Simulation summary

compound, space group, system, theory, result, lab value
S1 Sb3 Sc1 Se4 Te1, "Pm, #6", at 4.5 GPa, r2SCAN0, computed Eg 1.0 eV, -
hexagonal Li3Sb, -, +2.4% biaxial strain in the (0001) plane, GW (G0W0@PBEsol), computed smallest valence-to-conduction band gap at the same k-point 2.562 eV, "Li3Sb (Fm-3m): smallest direct gap 3.1 eV (film, optical)"
Ge1 Mg2, "P4/nmm, #129", -, MACE-MPA-0 (machine-learned potential), atomic volume 20 Å³/atom, -
B2 Fe1 Mo2, "P4/mbm, #127", +0.8% biaxial strain in the (110) plane, DFT (PBEsol), magnetic moment 0.4 Bohr magnetons per atom, -
chalcopyrite AgGaSe2, "I-42d, #122", +1.12% shear strain between [001] and [110], hybrid DFT (HSE06), mean distance to the closest neighbouring atom 2.481 Å; shortest Se nearest-neighbour distance 2.421 Å; largest Se–ligand distance in the first coordination shell 2.667 Å, -
Hf1 Se6 Ta1 Zr1, "R3, #146", -, DFT-LDA, R(589 nm) 38.55 %; n(589 nm) 2.192; extinction coefficient at 589 nm 2.020; n(193 nm) 1.997; extinction coefficient at 193 nm 2.222, -
Mg4ZrAg5, P4/mmm, -, SevenNet-0 (machine-learned potential), atomic volume 19 Å³/atom, -
Br2 Cl4 Rb2 Te1, "I4/mmm, #139", -0.8% uniaxial strain along [110], DFT (PBEsol), conduction-band effective mass 0.47 m_e, -
Mg3Zn3S4Se2, P3m1, -, DFT (r2SCAN), computed smallest valence-to-conduction band gap at the same k-point 2.583 eV, -
Cu5 Ni2, "C2/c, #15", -, SevenNet-l3i5 (machine-learned potential), atomic volume 11 Å³/atom, -
In4BNP4, R3m, "-3.6% uniaxial strain along [0001], other dimensions held", AM05, computed Eg 0.0 eV, -
Au1 Cs1 Se2, "P4/mbm, #127", at 2 GPa, GW (G0W0@r2SCAN), computed Eg 2.1 eV, -